DFT results

Within HSE06, CaThN2 (I41/amd) is found to have a V/N of 17 Å³ per atom.
Within r2SCAN+rVV10, KNi2S3 (P-3m1) is found to have a V/N of 20 Å³ per atom.
Fe4BeSi5 (C2/m) was studied in r2SCAN, where its V/N equals 10 Å³ per atom.
Within r2SCAN, MnCoB (Pmma) is found to have a V/N of 10 Å³ per atom.
In experiments on ReO3 (Pm-3m), the volume is 13.02 Å³/atom (diffraction). Within PBE, rhenium trioxide (Pnma) is found to have a V/N of 12 Å³ per atom.
LuSbO3 (R-3) was studied in PBE, where its V/N equals 21 Å³ per atom.
CsReC2 (Fd-3m) was studied in PBE, where its V/N equals 22 Å³ per atom.
CsCoFeF7 (P4mm) was studied in r2SCAN+U, where its V/N equals 16 Å³ per atom.
Within r2SCAN, Hf3Co4Cu2Al3 (P-3m1) is found to have a V/N of 14 Å³ per atom.
Experimentally, Re3As7 (Im-3m) has a volume of 16.54 Å³/atom (diffraction). Re3As7 (Im-3m) was studied in PBE, where its V/N equals 17 Å³ per atom.
Within r2SCAN+U, MnFeSiO4 (P21) is found to have a V/N of 11 Å³ per atom.
AgYS2 (R-3m) was studied in r2SCAN, where its V/N equals 21 Å³ per atom.
Cu3O4 (Cmmm) was studied in r2SCAN+rVV10, where its V/N equals 11 Å³ per atom.
Within r2SCAN, BaCdPb (P63mc) is found to have a V/N of 34 Å³ per atom.
Within PBE, Cu2B3PS4 (I-4m2) is found to have a V/N of 14 Å³ per atom.
Within PBE, Nb7Sn (Im-3m) is found to have a V/N of 18 Å³ per atom.
Within r2SCAN, NaCuMg3Se4 (Pmm2) is found to have a V/N of 26 Å³ per atom.
RaSr2TeO6 (Imm2) was studied in r2SCAN, where its V/N equals 16 Å³ per atom.
Measurements on CdGa2S4 (I-4) find a volume of 22.37 Å³/atom (diffraction). Within r2SCAN, cadmium thiogallate (P-42c) is found to have a V/N of 22 Å³ per atom.
When BaSb2O6 (P-31m) is measured, the volume is 15.59 Å³/atom (294 K, diffraction). BaSb2O6 (P-31m) was studied in r2SCAN+rVV10, where its V/N equals 16 Å³ per atom.
Measurements on MnO (P63mc) find a volume of 13.26 Å³/atom (diffraction). wurtzite manganese(II) oxide (P63mc) was studied in HSE06, where its V/N equals 13 Å³ per atom.
Within r2SCAN, Sr5PtCd2 (Fmmm) is found to have a V/N of 36 Å³ per atom.
When Rh6Sn5B2 (P-62m) is measured, the volume is 15.92 Å³/atom (diffraction). Rh6Sn5B2 (P-62m) was studied in PBE, where its V/N equals 17 Å³ per atom.
Within r2SCAN, Ti4GeC3 (P63/mmc) is found to have a V/N of 12 Å³ per atom.
Within r2SCAN+rVV10, CaPt2As (P63/mmc) is found to have a V/N of 19 Å³ per atom.
Within r2SCAN+rVV10, Pb2AlCl7 (P31m) is found to have a V/N of 30 Å³ per atom.
Within r2SCAN, Ca2TcO4 (Pbam) is found to have a V/N of 13 Å³ per atom.
YCu3Cr4O12 (Im-3) was studied in r2SCAN+U, where its V/N equals 10 Å³ per atom.
RbMn2F6 (R-3m) was studied in r2SCAN+U, where its V/N equals 16 Å³ per atom.
Within PBE, Tl2LaF5 (P63/mmc) is found to have a V/N of 21 Å³ per atom.
Within PBE, W8AlGe (R-3m) is found to have a V/N of 16 Å³ per atom.
Within r2SCAN+U, Sr2CrWO6 (I4/mmm) is found to have a V/N of 12 Å³ per atom.